{"compound": "YGaO3", "space_group": "Imma", "method": "PBEsol", "CBM effective mass [m_0]": 0.45}
{"compound": "Pd3 S1 Se1 Tl2", "space_group": "R3m, rhombohedral", "method": "PBEsol", "a [Å]": 5.782, "c-axis length [Å]": 14.36, "density ρ [g/cm^3]": 10.06, "average nearest-neighbor distance [Å]": 2.506}
{"compound": "BaCdTiSe4", "space_group": "P21/m", "system": "+2% biaxial strain in the (100) plane, other dimensions held", "method": "EV93", "computed band gap Eg [eV]": 1.56}
{"compound": "B2 Zr3", "space_group": "P4/mbm, tetragonal", "method": "PET-OMat-S (machine-learned potential)", "bulk modulus B [GPa]": 136}
{"compound": "Ba1 Pb1 Te2", "space_group": "P4/mmm, tetragonal", "method": "TPSSh", "mean atomic volume [Å^3/atom]": 39.4}
{"compound": "Ge1 Mn2 Rh3", "space_group": "P6₃/mmc, hexagonal", "system": "fixed Mn₂Co₃Ge cell", "method": "PBEsol+DMFT", "largest persistent d-electron local moment in the paramagnet [Bohr magnetons]": 3.573, "largest instantaneous d-shell moment m_inst [Bohr magnetons]": 3.730}
{"compound": "double perovskite Ba₂NiMoO₆", "method": "r2SCAN+rVV10", "mean atomic volume [Å^3/atom]": 12.9, "experiment": "volume = 13.03 Å³/atom (diffraction)"}
{"compound": "Ga1 H1 Na1 Sb1", "space_group": "P6₃mc, hexagonal", "method": "PBEsol", "remark": "without LO-TO splitting", "top zone-centre optical mode [cm^-1]": 1600}
{"compound": "Mg1 Se3 Sn1 Zn1", "space_group": "P3m1, trigonal", "method": "PBEsol", "formation energy per atom [eV/atom]": -0.67}
{"compound": "Au1 La2 O6 Pd1", "space_group": "R-3, rhombohedral", "method": "SevenNet-l3i5 (machine-learned potential)", "lowest zone-center optical phonon frequency (negative if imaginary) [cm^-1]": 95.02}
{"compound": "As1 O6 Sb1 Sr1", "space_group": "P312, trigonal", "system": "[1-100], [0001] shear strain component = +4.5%", "method": "SCAN", "E_onset (α = 10 μm⁻¹) [eV]": 4.805, "optical reflectivity at a wavelength of 589 nm [%]": 9.270, "refractive index at a wavelength of 589 nm": 1.875, "absorption index k at 589 nm": 0.000, "refractive index at a wavelength of 193 nm": 1.839, "absorption index k at 193 nm": 0.485}
{"compound": "As4 Sn3", "space_group": "P-43m, cubic", "system": "external pressure of 3 GPa", "method": "WC", "CBM effective mass [m_0]": 0.24}
{"compound": "In4AlP3Sb2", "space_group": "Imm2", "system": "on the lattice of In4AlAs3Sb2", "method": "MACE-MPA-0 (machine-learned potential)", "bulk modulus B [GPa]": 41}
{"compound": "Fe2 Ni1", "space_group": "Immm, orthorhombic", "method": "BEEF-vdW", "computed band gap Eg [eV]": 0.00}
{"compound": "InSe (indium(II) selenide)", "system": "atomically thin sheet, uniaxial Δa/a0 = +1.6% at fixed transverse dimensions, with a the shortest lattice vector", "method": "PBEsol", "remark": "doubtful", "hole effective mass (harmonic mean over directions) [m_0]": 4.378}
{"compound": "Fe5 Si1", "space_group": "P-62m, hexagonal", "system": "ε_biax = +1% in the (0001) plane", "method": "r2SCAN", "net magnetic moment μ [μB per atom]": 2.18}